Computed values

cubic KCdF3 [Pm-3m, no. 221] by DFT (PBE) => lowest optical phonon at the zone centre (negative if imaginary) -31.09 cm⁻¹, mean electronic relative permittivity 2.303, long-wavelength refractive index (mean over directions) 1.518, birefringence (extraordinary less ordinary index) 0.000 [measured: KCdF3 (Pnma): refractive index 1.46 (at 589 nm)]
Ga6N5As [R32, no. 155], at 4.5 GPa by HSE06@PBE => calculated band gap 1.18 eV
WO3 [P4/nmm, no. 129] by DFT (PBEsol) => shear modulus (Hill average) 99.10 GPa, Young's modulus (Hill average) 252.1 GPa, energy relative to the P6/mmm structure -18.73 meV/atom, Poisson's ratio (Hill average) 0.272, longitudinal speed of sound in a polycrystal 6.770 km/s
PbHCl [P63/mmc, no. 194] by RPBE => volume 21.5 Å³/atom
ordered Hf0.25Zr0.75Se2 [P-3m1, no. 164], +1.6% biaxial strain in the (0001) plane by optB88-vdW (remark: without LO-TO splitting) => highest zone-center phonon 241 cm-1
La4N3F3 [P2/m, no. 10], -1.5% biaxial strain in the (001) plane by DFT (PBE) => longest distance from La to its first shell of neighbours 2.865 Å, strain normal to the (001) plane 1.960 %
ScAlO3 [Cm, no. 8], -3.6% uniaxial strain along [001] by DFT (PBEsol) => electron effective mass 0.70 m_e
ordered ZnS0.5Se0.5 [P3m1, no. 156] by PBEsol+U => calculated band gap 2.04 eV
In6P5As [P3m1] by GFN1-xTB (tight binding) => shear modulus (Hill average) 23.06 GPa, Young's modulus (Hill average) 61.87 GPa, elastic constant C11 97.50 GPa, elastic constant C12 51.33 GPa, elastic constant C13 42.30 GPa, elastic constant C33 120.6 GPa
Hf4TiCN4 [R3m, no. 160], +1.5% uniaxial strain along [11-20], other dimensions held by DFT (PBE) => mean distance to the nearest neighbour 2.235 Å, shortest distance from C to its first shell of neighbours 2.189 Å, longest distance from C to its first shell of neighbours 2.260 Å
rock-salt BaS [Fm-3m], at 3 GPa by DFT (PBE) => volume 32.0 Å³/atom [measured: BaS (Fm-3m) at ambient pressure: volume 32.58 Å³/atom (diffraction)]
FeCoB [Pbcm, no. 57], +1.5% uniaxial strain along [001], other dimensions held by DFT (PBE) => mean distance to the nearest neighbour 2.145 Å, shortest distance from B to its first shell of neighbours 2.128 Å, longest distance from B to its first shell of neighbours 2.186 Å
ordered In0.75Ga0.25Se [P3m1, no. 156] by PBE0@PBE => calculated band gap 1.63 eV
ordered Hg0.5Zn0.5Te [P3m1, no. 156] by Stillinger-Weber (force field) => lowest optical phonon at the zone centre (negative if imaginary) 45.27 cm⁻¹
Ni2AuAg [C2/m, no. 12], spins alternating (010) planes by DFT (PBE) => magnetic moment 0.00 μB/atom
ordered W0.5Mo0.5O3 [P4/mmm, no. 123] by DFT (PBE) => formation energy -2.01 eV/atom
Au3Hg2 [C2/m, no. 12] by DFT (PBEsol) => density of states within about 0.2 eV of the Fermi level 0.275 states/eV per atom
GaAl2Sb3 [I-4m2, no. 119] by PBE+D3(BJ) => bulk modulus 53 GPa
Ge2SbAsTe5 [P3m1, no. 156], -0.8% biaxial strain in the (0001) plane by HSE06@PBE (remark: doubtful: the step to a band edge, which was taken from another method's bands, may not hold here) => calculated band gap 0.31 eV
antiperovskite Fe3PdN, -2.4% biaxial strain in the (001) plane by DFT (PBE) => calculated band gap 0.00 eV
wurtzite CuCl [P63mc], +1.6% uniaxial strain along [1-100], other dimensions held by GFN1-xTB (tight binding) => lowest optical phonon at the zone centre (negative if imaginary) 52.18 cm⁻¹
GeBi2Se4 [R-3m, no. 166] by DFT-LDA => volume 24.3 Å³/atom
rutile (TiO2), +2.25% biaxial strain in the (001) plane, other dimensions held by MACE-MPA-0 (machine-learned potential) => lowest optical phonon at the zone centre (negative if imaginary) -166.5 cm⁻¹
Pt4Na7Sb [R3, no. 146] by PET-MAD-S 1.6 (machine-learned potential) => elastic constant C11 21.86 GPa, elastic constant C12 18.29 GPa, elastic constant C13 18.43 GPa, elastic constant C33 41.98 GPa, elastic constant C44 6.88 GPa
ScYAl2O6 [P-3m1, no. 164], at 2.5 GPa by DFT-LDA => hole mass (harmonic mean over directions) 1.099 m_e
MnVO3 [R3c] by DFT (PBEsol) => calculated band gap 0.00 eV
ordered Hf0.5Ti0.5C [P4/mmm, no. 123] by PET-MAD-S 1.6 (machine-learned potential) => lowest optical phonon at the zone centre (negative if imaginary) 204.7 cm⁻¹
theta-Al2O3 [C2/m, no. 12], +2.4% uniaxial strain along [001] by HSE06@PBE => calculated smallest direct gap 6.750 eV [measured: unstrained Al2O3 (α (sapphire), R-3c): band gap 8.8 eV]
Lu2Ge2O5 [P-3m1, no. 164] by LDA (VWN) => hole mass (harmonic mean over directions) 1.846 m_e
Li2SiO3 [Cmc21, no. 36] by DFT-LDA (remark: without LO-TO splitting) => highest zone-center phonon 1031 cm-1
AuAg2Cd [Fm-3m, no. 225] by MACE-MPA-0 (machine-learned potential) => volume 18.7 Å³/atom
PtAgCuAl [Pmmm, no. 47], +1% uniaxial strain along [010] by optB88-vdW => calculated band gap 0.00 eV